DFT results

crystal & space group & system & method & result \\
\hline
Ca$_5$Sn$_2$ & Cccm & (110) surface plane & r2SCAN meta-GGA & work function 2.4 eV \\
BaSm4Si3O12Se & P63 & - & the Hubbard-I limit (on PBEsol, with multiplets scaled to measurement) & valency of the f-element ion within the Hubbard-I approximation 3; valence-band-to-f charge-transfer energy in the Hubbard-I approximation 3.7 eV \\
HP3-silicon disulfide & - & Pt substitutional on Si & r²SCAN, against HSE06's band edges & donor level below the CBM 3.30 eV; acceptor level above the VBM 1.90 eV; depth ΔE of the deepest defect level from the closer of E$_c$ and E$_v$ 1.90 eV \\
LiSi$_2$P$_3$ & Cc & - & HSE06 hybrid DFT & lowest antisite pair formation energy 1.34 eV \\
Mg$_7$Pd$_2$Ga$_2$ & C2/m & - & r2SCAN meta-GGA & calculated density 4.24 g/cm3; energy relative to competing phases 64 meV/atom; cohesive energy of the solid 2.67 eV/atom; density of states at the Fermi level 0.30 per eV per atom \\
KSO$_2$Br & Pmmn & N substitutional on O & the study of a defect (r²SCAN+rVV10, against HSE06's band edges, with one trapped carrier's self-interaction removed) & defect formation energy for a midgap Fermi level, minimized over the allowed atomic chemical potentials 2.90 eV \\
Pd₂PrSi₂ (103) surface & I4/mmm, #139 & - & r2SCAN meta-GGA & work function 3.9 eV \\
RbSr$_2$BiO$_5$ & Immm & - & r2SCAN meta-GGA & total magnetic moment per atom 0.0 μ_B/atom \\
TiTe3 & P21/m & (001) surface & r²SCAN+D4 & surface energy 0.2 J/m² \\
Cd$_2$SnAs$_4$ & Pnma & (001) surface plane & r2SCAN meta-GGA & surface energy 0.3 J/m² \\
HfTaAlC & P-6m2 & (0001) surface & r2SCAN meta-GGA & surface energy 2.1 J/m² \\
SbB$_3$O$_6$ & C2 & wavelength: 546 & HSE06 with independent particles, at long wavelengths & long-wavelength refractive index (HSE06-IPA) 1.78; zero-frequency IPA birefringence from the HSE06 band structure 0.146 \\
SrIn$_2$Te$_2$Se$_2$ & Cccm & Hf substitutional on Sr & the study of a defect (r²SCAN+rVV10, against HSE06's band edges) & defect formation energy for a midgap Fermi level, minimized over the allowed atomic chemical potentials 2.96 eV \\
YBi3Ru4O14 & R-3m & - & r2SCAN meta-GGA & calculated band gap 0.0 eV \\
Y$_4$O$_4$S$_3$ & Amm2 & - & an optimally tuned hybrid with spin-orbit coupling & calculated band gap 3.5 eV \\
MnFe$_5$Ga$_4$ & Pmmm & - & r2SCAN meta-GGA & total magnetic moment per atom 0.0 μ_B/atom \\
Cu$_{23}$Sn$_6$ & Fm-3m & - & r2SCAN meta-GGA & total magnetic moment per atom 0.0 μ_B/atom \\
Cs$_2$Ag$_2$ZrTe$_4$ & C222 & - & HSE06 hybrid DFT & total magnetic moment per atom 0.0 μ_B/atom \\
La2Pd2O7 & Fd-3m & - & r²SCAN+rVV10 & shear modulus μ 77 GPa; modulus of elasticity in tension 203 GPa \\
Tl$_4$Mg$_3$F$_{10}$ & I4/mmm & - & r2SCAN meta-GGA & atomic volume 15 Å^3/atom \\
HeCu$_{16}$ & Im-3m & treated as non-magnetic & r2SCAN meta-GGA & calculated band gap 0.0 eV \\
Mg$_2$ZrRh$_3$ & P-3m1 & - & r2SCAN meta-GGA & calculated density 7.90 g/cm3; energy relative to competing phases -2 meV/atom; cohesive energy of the solid 5.00 eV/atom; density of states at the Fermi level 0.30 per eV per atom \\
In$_5$P$_3$Te$_3$ & Cm & - & the study of doping limits (r²SCAN, against HSE06's band edges) & VBM-referenced Fermi energy at the hole-doping limit 1.13 eV; n-type dopability limit below the conduction-band minimum (CBM) -0.29 eV; doping limit (lesser of n-type and p-type) -0.29 eV \\
indium oxyfluoride (InOF) & Fddd & - & HSE06 hybrid DFT & calculated band gap 3.1 eV \\